Simulation summary

Formula	Space group	Case	Method	Remark	Bulk modulus K [GPa]	measured
Pt<sub>3</sub>Ag	Pm-3m, no. 221	lattice parameters set to CuPt<sub>3</sub> values	DFT (PBE)	-	307	-
copper (Cu)	Fm-3m, no. 225	-	DFT (PBE)	doubtful	150	bulk modulus 140 GPa (293 K, soft)
WMo4C5	Amm2	-	MACE-MPA-0 (machine-learned potential)	-	387	-
CrTaC<sub>2</sub>	P4/mmm, no. 123	-	PET-OMat-S (machine-learned potential)	-	244	-
NbScLa<sub>2</sub>	Pmm2, no. 25	-	PET-OMat-S (machine-learned potential)	-	46	-
ordered Cd<sub>0.5</sub>Hg<sub>0.5</sub>S<sub>0.5</sub>Se<sub>0.5</sub>	R3m, no. 160	-	DFT-LDA	-	62	-
PbCd<sub>5</sub>S<sub>6</sub>	Cm, no. 8	-	PET-OMat-S (machine-learned potential)	-	48	-
Al<sub>2</sub>PbTe<sub>4</sub>	I422, no. 97	-	rev-vdW-DF2	-	29	-
BiFeV	F-43m, no. 216	-	PET-OMat-S (machine-learned potential)	-	144	-
NaCl-type cerium monosulfide	-	-	DFT (PBE)	-	86	bulk modulus 82 GPa (powder, isothermal, static compression)
LiNO3	No. 167	-	MACE-MPA-0 (machine-learned potential)	-	43	bulk modulus 40 GPa
Ga4Se3S	P3m1	-	DFT-LDA	-	34	-
ordered AgInTe<sub>0.5</sub>Se<sub>1.5</sub>	Fmm2, no. 42	-	r2SCAN meta-GGA	-	48	-
Sn<sub>2</sub>NiAg<sub>5</sub>	Pm, no. 6	-	SevenNet-0 (machine-learned potential)	-	78	-
L12 FePd<sub>3</sub>	-	-	DFT (PBE)	-	169	bulk modulus 188 GPa (atomically ordered cubic (Cu3Au type), single crystal, high-pressure single-crystal neutron diffraction)
tantalum (Ta)	Im-3m, no. 229	-	DFT (PBE)	-	196	bulk modulus 194 GPa (bcc, ultrasonic measurement)
carbon (C)	Fd-3m, no. 227	-	CHGNet 0.3.0 (machine-learned potential)	-	318	bulk modulus 446 GPa (diamond)
GaCu<sub>2</sub>N<sub>2</sub>I	I-4m2, no. 119	-	BLYP	-	92	-
CdAu<sub>2</sub>Ni<sub>4</sub>Li	Pmmm, no. 47	-	PET-OMat-S (machine-learned potential)	-	114	-
Hf<sub>4</sub>CN<sub>3</sub>	Pm-3m, no. 221	-	DFT (PBE)	-	265	-
AlGa<sub>2</sub>P<sub>2</sub>Sb	P3m1, no. 156	-	SevenNet-0 (machine-learned potential)	-	65	-
ordered AlP<sub>0.5</sub>As<sub>0.5</sub>	R3m, no. 160	-	r2SCAN+D3(BJ)	-	85	-
AlInO<sub>3</sub>	R32, no. 155	-	MACE-MPA-0+D3(BJ) (machine-learned potential)	-	194	-
AuCo<sub>2</sub>Li<sub>3</sub>O<sub>6</sub>	C2/m, no. 12	-	SevenNet-0 (machine-learned potential)	doubtful: it relaxed to a cell whose proportions differ from the given one's by over 8%	79	-
Ni<sub>2</sub>PtCoSi<sub>4</sub>	P2<sub>1</sub>/m, no. 11	-	SevenNet-0 (machine-learned potential)	-	171	-
Mg4Hg2SeSTe4	C2	-	PET-OMat-S (machine-learned potential)	-	38	-
S	P3121	-	r2SCAN meta-GGA	-	12	S (orthorhombic, Fddd): bulk modulus 7.61 GPa
Pt	Fm-3m	-	DFT (PBEsol)	-	292	bulk modulus 288.4 GPa (extrapolated to 0 K)
Li3Ga	Fm-3m	-	DFT (PBEsol)	-	29	-
InGaAlSb3	P3m1	-	MACE-MPA-0 (machine-learned potential)	-	46	-
ordered In<sub>0.5</sub>Ga<sub>0.5</sub>P	P-4m2, no. 115	lattice parameters set to InGaAs<sub>2</sub> values	DFT-LDA	-	44	-
anatase-type tin dioxide	I4<sub>1</sub>/amd, no. 141	-	PW91	-	124	SnO2 (P42/mnm): bulk modulus 212.3 GPa (single crystal, 298 K, ultrasonic pulse superposition)